Computed values

When the Al2GaCuRh2Hf3 (010) surface in Amm2 (film thickness 6.2 Å) is calculated with DFT (PBEsol) (remark: doubtful), the DOS near E_F (about ±0.2 eV) is 0.857 states/eV per atom. We ran HISS on Ba2OHI in C2/m and found that its theoretical band gap E_g is 4.68 eV. When Hf3TiNb2CoSb2 in Amm2 is calculated with MACE-MPA-0 (machine-learned potential), the speed of sound (shear waves, polycrystal) is 2.337 km/s and the Debye temperature derived from elastic moduli is 291.4 K. We ran HSE06+D3(BJ) on U2SO3Cl4 in R3m and found that its isotropic shear modulus μ (Hill approximation) is 17.57 GPa, its isotropic Young's modulus in the Voigt–Reuss–Hill (VRH) scheme is 43.25 GPa, its maximum zone-centre phonon frequency ω_max of the modelled cell is 1066 cm-1 and its Poisson's ratio (Hill) is 0.231. In experiments on RuB2 (Pmmn), the volume is 8.97 Å³/atom (diffraction). When RuB2 in Pmmn is calculated with HSE06 hybrid DFT, the atomic volume is 8.8 Å³/atom. When undoped Ag3SI (β, Pm-3m) is measured, the optical gap is 1.11 eV (298 K, annealed, photoacoustic spectroscopy). When a Cl-for-S substitution (Cl_S) in Ag3SI in R3 (1/7 substitution) is calculated with r²SCAN+rVV10, the theoretical largest energy gap near the Fermi level is 0.817 eV and the theoretical energy gap between occupied and unoccupied states is 0.000 eV. We ran HSEsol on the Hg2Cd2STe3 (11-20) surface in R3m (film thickness 9.0 Å) and found that its E_vac − E_CBM is 4.10 eV. When Ta5W4Zn in P4/mmm is calculated with vdW-DF3-opt2, the DOS near E_F (about ±0.2 eV) is 0.694 states/eV per atom. When a neutral vacancy on the Ru sublattice (V_Ru) (next to 6 Hf and 2 Zr) in Ru4ZrHf3 in Pmmm (supercell of 32 atoms) is calculated with DFT (PBEsol), the DOS near E_F (about ±0.4 eV) is 0.326 states/eV per atom. When HfTaNbN3 in P3m1 is calculated with HISS, the DOS near E_F (about ±0.4 eV) is 0.211 states/eV per atom. Experiment gives undoped Mo3Te4 (hR15, R-3) a band gap of 0 eV (a metal, no gap). When a Br-for-Te substitution (Br_Te) (3-fold site) in Mo3Te4 in R-3 (1/16 substitution) is calculated with HSE06 hybrid DFT, the theoretical largest energy gap near the Fermi level is 1.111 eV and the theoretical energy gap between occupied and unoccupied states is 0.000 eV. We ran N12 on the Fe2NpSi2 (100) surface in I4/mmm (film thickness 3.9 Å) and found that its DOS near E_F (about ±0.2 eV) is 1.001 states/eV per atom, its spin polarisation of the electronic states near the Fermi level is 50.67 % and its maximum spin magnetic moment on a single atom is 1.813 μB.